Within DFT (PBEsol), Ni<sub>4</sub>CuIn (F-43m, no. 216) (remark: without LO-TO splitting) is found to have a highest zone-center phonon frequency of 402 cm⁻¹. KMgIrCl6 (P312) was studied in DFT (PBEsol), where its formation energy equals -1.34 eV per atom. Within HSE06 hybrid DFT, AuPd<sub>2</sub>CuSn<sub>2</sub> (P3m1, no. 156) (uniaxial strain ε = -0.5% along [1-100]) is found to have a volume of 17.0 Å³ per atom. Within PET-OMat-S (machine-learned potential), Pt<sub>2</sub>Ni<sub>2</sub>Ge<sub>3</sub>Si (Pm, no. 6) is found to have a volume of 15.0 Å³ per atom. Within DFT-LDA, Ta2Pt2Se5Te3 (P3m1) (remark: doubtful: it includes the strain energy of another functional's geometry) is found to have a formation energy of -0.38 eV per atom. Within BEEF-vdW, WMo<sub>3</sub>S<sub>7</sub>Te (P3m1, no. 156) is found to have a mean electron effective mass of 0.45 electron masses. Ru<sub>2</sub>Co<sub>3</sub>Rh (Pmm2, no. 25) was studied in MACE-MPA-0 (machine-learned potential), where its formation energy equals 0.13 eV per atom. Within MACE-MPA-0 (machine-learned potential), Na2HfTaO6 (P4/mmm) is found to have an elastic constant C44 of 49.94 GPa, a Poisson's ratio (Hill average) of 0.299, a longitudinal speed of sound in a polycrystal of 6.384 km/s, a transverse speed of sound in a polycrystal of 3.416 km/s and an elastic Debye temperature of 478.6 K. Mg<sub>2</sub>HgZnS<sub>4</sub> (Cm, no. 8) ((010) in-plane biaxial strain of -3%) was studied in HSE06 hybrid DFT, where its longest distance from Zn to its first shell of neighbours equals 2.378 Å and its strain normal to the (010) plane equals 2.902 %. Within DFT (PBEsol), HfTiAsP (P6<sub>3</sub>mc, no. 186) is found to have a density of states within about 0.2 eV of the Fermi level of 0.286 states/eV per atom, a shear modulus (Hill average) of 90.04 GPa, a Young's modulus (Hill average) of 223.1 GPa, an elastic constant C11 of 223.1 GPa, an elastic constant C12 of 88.69 GPa and an elastic constant C13 of 103.5 GPa. HfSeH<sub>2</sub> (R3m, no. 160) was studied in r2SCAN meta-GGA, where its computed band gap equals 0.82 eV. Within rev-vdW-DF2, SO<sub>3</sub> (P2<sub>1</sub>/c, no. 14) (shear strain of +2.25% between the [001] and [010] directions) is found to have a hole mass (harmonic mean over directions) of 3.572 m_e, a median energy of the optical transitions of 10.13 eV, an energy relative to the unstrained cell of 0.192 meV/atom and a shear stress of 0.190 GPa. Ti2NbPt3 (Amm2) was studied in DFT (PBEsol), where its density equals 13.74 g/cm³, its mean distance to the nearest neighbour equals 2.693 Å, its lattice constant a equals 4.642 Å, its lattice constant b equals 2.757 Å, its lattice constant c equals 14.62 Å and its mean distance from the Pt site to its 12 nearest neighbours equals 2.812 Å. Bi<sub>2</sub>SbTe<sub>3</sub> (P-3m1, no. 164) was studied in r2SCAN+D3(BJ), where its volume equals 34.0 Å³ per atom. Experimentally, SrTiO3 (Pm-3m) has a volume of 11.91 Å³/atom (diffraction). SrTiO<sub>3</sub> (R3m, no. 160) was studied in rigid-ion Morse (force field) (remark: doubtful), where its volume equals 12.1 Å³ per atom. IBr3 (P-1) was studied in DD-r2SCANH, where its computed band gap equals 2.75 eV.